Computed values

According to r²SCAN+U, Zn2GaV3O8 (space group R-3) has a formation energy from the elements of -2.3 eV/atom.

At the r²SCAN level, wurtz-kesterite Li2ZnSnS4 shows a formation energy from the elements of -1.1 eV/atom.

According to r²SCAN, Ba2BiSbO6 (space group R-3) has a formation energy from the elements of -2.2 eV/atom.

At the r²SCAN+rVV10 level, AuSeO3 (space group P-1) shows a formation energy from the elements of -0.5 eV/atom.

According to r²SCAN, Cu2BeSiSe4 (space group I-42m) has a formation energy from the elements of -0.5 eV/atom.

At the r²SCAN level, InGa2N3 (space group Cc) shows a formation energy from the elements of -0.4 eV/atom.

At the r²SCAN+rVV10 level, Na3Sr3GaAs4 (space group P63mc) shows a formation energy from the elements of -1.0 eV/atom.

At the r²SCAN level, Ti3SnO8 (space group Immm) shows a formation energy from the elements of -2.9 eV/atom.

When Na2C2O4 (P21/c) is measured, the formation enthalpy is -1323 kJ/mol (powder, 298.15 K, solution calorimetry). According to r²SCAN, Na2C2O4 (space group P21/c) has a formation energy from the elements of -1.6 eV/atom.

At the r²SCAN level, CuZnSnO4 (space group Imma) shows a formation energy from the elements of -1.4 eV/atom.

According to r²SCAN, MgTa2N4 (space group Cmcm) has a formation energy from the elements of -1.2 eV/atom.

According to r²SCAN+rVV10, Rb2Mn3S4 (space group Ibam) has a formation energy from the elements of -1.3 eV/atom.

In the lab, PbS (Fm-3m) shows a formation enthalpy of -100.4 kJ/mol, or -0.5203 eV/atom (298 K). According to r²SCAN+rVV10, galena (lead(II) sulfide) (space group Fm-3m) has a formation energy from the elements of -0.7 eV/atom.

According to r²SCAN, cubic perovskite lanthanum gallate has a formation energy from the elements of -2.9 eV/atom.

At the r²SCAN level, Ba2Ir3O8 (space group C2/m) shows a formation energy from the elements of -1.6 eV/atom.

Experiment gives TeO2 (P41212) a formation enthalpy of -77.69 kcal/mol (298 K). According to r²SCAN, TeO2 (space group Fdd2) has a formation energy from the elements of -1.0 eV/atom.